DFT results

| compound | space group | case | theory | theoretical band gap [eV] | lab value |
|---|---|---|---|---|---|
| Zn2PAs3 | Cmc21, No. 36 | - | vdW-DF3-opt2 | 0.24 | - |
| NaAuSe | Cmme, No. 67 | - | PBEsol | 1.82 | - |
| USiS | P4/nmm | - | PBEsol+SOC | 0.00 | - |
| PtLi | Pmmn, No. 59 | - | SCAN+rVV10 | 0.00 | - |
| tetragonal InTe | I4/mcm | -2.4% biaxial strain in the (100) plane | PBEsol | 0.00 | unstrained InTe (tetragonal TlSe-type, I4/mcm): band gap 0.4 eV (77 K, scanning tunnelling spectroscopy) |
| YTiPt6 | P4/mmm | - | AM05 | 0.00 | - |
| Ru3CoPt2Ni2 | Pmmm, No. 47 | - | r2SCAN | 0.00 | - |
| Mg3Cd2HgTe6 | Cm | +3% uniaxial strain along [100], other dimensions held | r2SCAN | 1.28 | - |
| TaMoN | P4/nmm, No. 129 | under 6 GPa | HSE06 | 0.00 | - |
| ilmenite-type ZnSnO3 | R-3, No. 148 | [0001] axis strained uniaxially by -3% | HSE06 | 3.37 | unstrained ZnSnO3 (R-3): optical gap 3.7 eV (at an unstated temperature, by optical absorption) |
| V4Co4SiGe3 | P-43m, No. 215 | - | PBEsol | 0.61 | - |
| Ru5Mo3 | P4/mmm, No. 123 | - | HSEsol | 0.00 | - |
| Hf2CrZn | P4/mmm, No. 123 | - | PBEsol+DMFT | 0.00 | - |
| Sn4SSe2Te | I-4m2 | - | HSE06 | 0.00 | - |
| C8H4N2S2 | P21/c, No. 14 | under 6 GPa | LDA | 2.35 | - |
| Zr4Pd4In2BiSb | I-4, No. 82 | - | MS0 | 0.55 | - |
| BaZnGa2Ge | C2, No. 5 | - | r2SCAN | 0.00 | - |
| CIN | Pmmn, No. 59 | - | DD-r²SCANH | 7.18 | - |
| Hf6Co4Cu5Au | Amm2, No. 38 | under 12 GPa | LDA | 0.00 | - |
| C2H3AgClN | P21/m, No. 11 | - | DSH | 6.39 | - |
| Zr4NbN4 | I4/m, No. 87 | lattice parameters set to Ti4NbN4 values | r2SCAN | 0.00 | - |
| YRu | P63/mmc, No. 194 | - | PBEsol+DMFT | 0.00 | - |
| Sr2RuPd3Ga4 | P-4m2, No. 115 | - | mBEEF | 0.00 | - |
| SnSi3Bi4S4 | P1, No. 1 | - | HSE06+D3(BJ) | 0.42 | - |
| PNO2F6 | C2/m, No. 12 | (001) biaxial strain, ε = +1% | B1WC | 5.38 | - |
| HgSnGePAs | Pm, No. 6 | - | optB86b-vdW | 0.00 | - |
| FeCoNi2B4 | Pm, No. 6 | - | WC | 0.00 | - |
| Be3CdMg3S7 | R3m, No. 160 | - | HSE06 | 3.35 | - |
| Co4PdCu | P-6, No. 174 | lattice parameters set to Co4NiCu values | PBEsol+DMFT | 0.00 | - |
| LaCoGe | P4/nmm, No. 129 | (001) biaxial strain, ε = -2.25% | HSE06 | 0.00 | - |
| Sr2MgTe3 | P-3m1 | P3m1 order with 17% unlike pairs | r2SCAN | 1.71 | - |
| CoPt4 | I4/mmm, No. 139 | (001) biaxial strain, ε = -1.6% | PBEsol | 0.00 | - |